Calculated properties

According to r2SCAN, NaBa3Hf2Nb2O12 [P-4m2] has a shear modulus of 101 GPa and a Young's modulus of 256 GPa. At the r2SCAN level, CaAl2SiS6 [P1] shows a volume of 23 Å³ per atom. At the r²SCAN+rVV10 level, Cs2BrCl5 [P21/m] shows a net magnetic moment of 0.0 μB per atom. According to r2SCAN, the (11-2) surface plane of SnRhSbO6 [Pc, #7] has a surface energy of 1.4 J/m². According to r2SCAN, ZnCuSe2 [P-4m2, #115] has a net magnetic moment of 0.0 μB per atom. According to r2SCAN, layered CoLiO2 [R-3m, #166] has a formation energy of -1.8 eV per atom. Experiment gives it a formation enthalpy of -678.1 kJ/mol (powder, 298 K, high-temperature oxide melt drop solution calorimetry). At the r²SCAN+U level, triclinic NiBiO3 (temperature: 300) shows a share of the heat-carrying phonons' scattering that is by four-phonon collisions at 300 K by the Boltzmann equation in r2SCAN+U of 5.9 % and a free path beyond which half of the heat is carried at 300 K by the Boltzmann equation in r2SCAN+U of 44.9 nm. At the r2SCAN level, TiYN2 [R-3m, #166] shows a net magnetic moment of 0.0 μB per atom. At the r2SCAN level, Be7B3 [Im-3m, #229] shows a formation energy of 0.1 eV per atom. At the a learned potential, on a structure that the potential relaxed and DFT didn't level, BiDy2O4Cl [P4mm, #99] shows a volume by a learned potential, on a structure that it relaxed and DFT didn't of 16.10 Å³ per atom, a formation energy by a learned potential, on a structure that it relaxed and DFT didn't of -2.920 eV per atom and an energy above rivals by a learned potential, on a structure that it relaxed and DFT didn't of 42 meV per atom. According to r2SCAN, Sc2B3O [R-3m, #166] has a density of 3.61 g/cm³, an energy above competing phases of 144 meV/atom, a cohesive energy of 6.45 eV/atom and a states at Fermi level of 0.16 per eV per atom. According to phonons at Γ and the response to a field (r²SCAN), Sn3RhCo3Ge3Te6 [R3, #146] has a static permittivity, as AMSET was given it of 30.3 and a polar phonon's effective energy of 24 meV. According to HSE06, rock-salt LaP [Fm-3m, #225] has a volume of 28 Å³ per atom. As measured, LaP (Fm-3m) has a volume of 27.18 Å³/atom (diffraction). According to r2SCAN, SrGe3Si4 [P-3m1, #164] has a shear modulus of 55 GPa and a Young's modulus of 132 GPa. According to r2SCAN, Li2BC11 [Pmm2] has a density of 2.12 g/cm³, an energy above competing phases of 13 meV/atom, a cohesive energy of 6.75 eV/atom and a states at Fermi level of 0.12 per eV per atom. According to r²SCAN, for the best-conducting or the mean polarisation, SrY3Te4 [P63mc] (remark: above a zero of ε1 at 2.04 eV that is too damped to count) has an energy of the lowest plasmon for the best-conducting or the mean polarisation of 15.25 eV. At the r2SCAN level, CdCuTlTe2 [Pnma, #62] shows a formation energy of -0.3 eV per atom. According to r2SCAN, AlRh4Sc3 [P4/nmm, #129] has a formation energy of -1.1 eV per atom. At the PBEsol level, the (01-18) surface of Ti3Cr4C7 [R-3m] (no spin) shows a surface energy of 2.7 J/m². According to HSE06, 2H-WSe2 [P6_3/mmc, #194] has a calculated least direct gap of 2.05 eV. Experiment gives it a smallest direct gap of 1.69 eV (as the energy of the A exciton, extrapolated to 0 K, by reflectance contrast spectroscopy, on a flake 20 nm thick). According to r2SCAN, sulvanite (VCu3S4) has a shear modulus of 28 GPa and a Young's modulus of 70 GPa. According to r2SCAN, Po2Te [P-3m1, #164] has a spin polarisation of the current, negative for the minority spin of 0.00 %, a lowest plasma frequency of any direction of 6.59 eV, a highest plasma frequency of any direction of 7.02 eV, a resistivity times mean free path of 13.8 10⁻¹⁶ Ω m², a resistivity times mean free path, along the best axis of 12.2 10⁻¹⁶ Ω m² and a resistivity times mean free path, along the worst axis of 14.7 10⁻¹⁶ Ω m². According to r2SCAN, In6Mg5 [C2/m, #12] has a volume of 24 Å³ per atom. At the AMSET (r²SCAN's bands fitted to HSE06's, with spin-orbit coupling) level, GaAsO4 [I4_1md, #109] (temperature: 300, bands: hse06, carriers: electrons, doping: 19) shows a mobility of electrons at 300 K by AMSET of 229 cm²/(V s), a mobility of electrons at 300 K by AMSET along the second-best axis of 216 cm²/(V s), a share of polar phonons in the pure crystal's scattering of electrons at 300 K of 95 %, a rate at which polar phonons scatter electrons in the pure crystal at 300 K of 24.7 per ps, a mobility with 10¹⁹ electrons per cm³ at 300 K by AMSET of 181 cm²/(V s) and a conductivity with 10¹⁹ electrons per cm³ at 300 K by AMSET of 290 S/cm.